Formula & Space group & Case & Theory & Remark & Result & expt. \\
\hline
moschelite (HgI) & I4/mmm & - & HSE & - & calculated smallest direct band-gap energy Eg,dir 2.41 eV & - \\
Hf4Pt5Sn6 & I-4 & - & GGA-PBE & - & magnetization M 0.00 Bohr magnetons per atom & - \\
Ce3 Cs5 F18 Na4 & P1, no. 1 & - & r²SCAN+U & the magnetic order is undecided & magnetization M 0.10 Bohr magnetons per atom & - \\
Na2MgSiS4 & I-4 & - & r²SCAN+rVV10 & - & magnetization M 0.00 Bohr magnetons per atom & - \\
Ca7 Fe2 O10 & I4/mmm, no. 139 & - & r²SCAN+U & - & V/N 13.5 A^3/atom & - \\
K1 Ni4 Se3 & P4/mmm, no. 123 & - & r²SCAN+rVV10 & - & site magnetic moment (max.) 0.07 μB; saturation magnetisation μ_0M_s 0.03 T; absolute DOS spin polarization at EF 2 % & - \\
Cr4 Li1 Ni1 S8 & F4̄3m, no. 216 & transition: Curie & r²SCAN linear response, Monte Carlo & - & Curie temperature from linear-response exchange parameters 462 K & - \\
B2 S6 Sn2 Ti9 & P6̄m2, no. 187 & - & GGA-PBE & - & V/N 14.9 A^3/atom & - \\
Ag1 Cl5 Fe1 & P1̄, no. 2 & - & r²SCAN+rVV10 & - & ΔEf -0.87 eV/atom & - \\
Ba1 Br1 O2 Tl1 & Cmcm, no. 63 & - & a learned potential, which relaxed it where DFT didn't & - & average atomic volume at the MLIP-relaxed geometry 20.59 A^3/atom; MLIP formation energy of the MLIP-relaxed structure -1.798 eV/atom; distance to the convex hull for the structure optimised solely with a machine-learnt potential 39 meV/atom & - \\
Au2 Pd5 Tl1 & P4/mmm, no. 123 & - & r²SCAN & - & Au d-band centre (occupied states only) -3.92 eV & - \\
Cu2SnCl6 & R-3 & - & HSE & - & V/N 27.4 A^3/atom & - \\
Co3 Si1 W2 & P6₃/mmc, no. 194 & - & r²SCAN & - & calculated band gap 0.00 eV & - \\
Cs2 F14 Fe1 Sr1 Zr2 & Amm2, no. 38 & - & r²SCAN+U & the magnetic order is undecided & site magnetic moment (max.) 3.56 μB; saturation magnetisation μ_0M_s 0.14 T; energy gain of the FM state over the most stable alternative spin configuration 0.0 meV per magnetic atom & - \\
distrontium germanide & Fm3̄m, no. 225 & - & r²SCAN & - & calculated band gap 0.56 eV & - \\
CoB3P5 & Pmma & no spin & GGA-PBE & - & V/N 12.4 A^3/atom & - \\
CsLaFeO3 & P63/mmc & - & r²SCAN+U & - & calculated density 5.24 g/cm³; energy relative to competing phases 58 meV/atom & - \\
Cs2 F6 Mn1 V1 & Fm3̄m, no. 225 & - & r²SCAN+U & - & calculated band gap 3.27 eV & - \\
Be2 O3 Rb2 & Pnma, no. 62 & - & r²SCAN+rVV10 & - & ΔEf -2.31 eV/atom & - \\
Co2O(PO4) & Pnma & - & r²SCAN+U & - & site magnetic moment (max.) 2.86 μB; saturation magnetisation μ_0M_s 0.00 T; energy gain of the FM state over the most stable alternative spin configuration -121 meV per magnetic atom & - \\
Ba2CuTeO6 & I4/mmm & - & r²SCAN & - & V/N 13.6 A^3/atom & Ba2CuTeO6 (I4/m): volume = 13.50 Å³/atom (diffraction) \\
Hf2 P1 Se1 Si2 & P4/nmm, no. 129 & - & r²SCAN & - & bulk modulus K 63 GPa & - \\
Cl6 Rb3 Y1 & P2₁/c, no. 14 & - & r²SCAN+rVV10 & - & ΔEf -2.50 eV/atom & - \\
Cu1 Ti1 Zr1 & I4mm, no. 107 & - & r²SCAN & - & V/N 17.2 A^3/atom & - \\